DFT results

Formula; Space group; Case; experimental value; Functional; Remark; Result
niobium ruthenium silicide (NbRu6Si5); No. 65; -; -; DFT (PBEsol); -; θD from the mean sound velocity 472.3 K
intermetallic MoPt4; No. 87; -; -; MEAM (force field); -; cell volume per atom 14.9 Å^3/atom
intermetallic Zr4NiPd3Bi4; No. 42; -; -; optB88-vdW; -; electronic DOS in a window of about ±0.4 eV centered on the Fermi energy 0.765 states/eV per atom
Zr2HfWN4; C2/m; -; -; DFT (LDA); -; electronic DOS in a window of about ±0.2 eV centered on the Fermi energy 0.217 states/eV per atom
intermetallic TaCo; No. 71; -; -; DFT (LDA); -; electronic DOS in a window of about ±0.2 eV centered on the Fermi energy 0.866 states/eV per atom
1T-palladium diselenide; -; +2% [1-100] uniaxial strain; unstrained PdSe2 (Pbca): volume = 21.20 Å³/atom (diffraction); r2SCAN-L; -; cell volume per atom 21.0 Å^3/atom
indium copper manganese sulfide (In2CuMnS4); No. 38; -; -; DFT (PBEsol); -; "electronic DOS in a window of about ±0.4 eV centered on the Fermi energy 0.357 states/eV per atom; DOS spin polarization near EF -68.63 %; largest on-site spin moment 3.790 Bohr magnetons; total-energy difference E − E(ordered I-42m) 5.246 meV atom⁻¹"
zinc nickel nitride (ZnNiN); No. 123; same cell size and shape as MgNiN; -; DFT (PBEsol); -; "nearest-neighbor distance averaged over all atoms 1.912 Å; average nearest-neighbor distance at the 4-coordinate Zn site 2.195 Å"
intermetallic CaYCo2Ga; No. 44; -; -; vdW-DF-cx; -; electronic DOS in a window of about ±0.2 eV centered on the Fermi energy 0.848 states/eV per atom
gallium monosulfide; No. 166; -; -; DFT (LDA); doubtful; electron band mass 0.46 m_e
InAl2As2Sb; Cm; -; -; DFT (PBEsol); -; cell volume per atom 26.5 Å^3/atom
intermetallic Fe3Al4; No. 139; -; -; r2SCAN+rVV10; -; magnetic moment per atom 0.82 μB per atom
Ca2NiCu3Ga4; P-4m2; -; -; DFT (r2SCAN); -; "D_calc 5.909 g/cm³; nearest-neighbor distance averaged over all atoms 2.572 Å; lattice constant a 4.063 Å; c lattice constant 10.36 Å; mean radius of the first coordination shell around the copper site 2.459 Å"
strontium scandium ruthenium oxide (Sr2ScRuO6); No. 2; -; Sr2ScRuO6 (P21/c): ordered moment = 1.97 μB (for Ru, 3 K, neutron powder diffraction); DFT (PBEsol); -; "electronic DOS in a window of about ±0.2 eV centered on the Fermi energy 0.250 states/eV per atom; DOS spin polarization near EF 41.45 %; largest on-site spin moment 1.797 Bohr magnetons"
intermetallic TiNi4Ga3; No. 139; -; -; BEEF-vdW; -; enthalpy of formation -0.45 eV/atom
manganese indium oxide (Mn7In2O6); No. 12; -; -; PET-OMat-S (machine-learned potential); without LO-TO splitting; maximum zone-center phonon frequency (no LO-TO splitting) 576 cm-1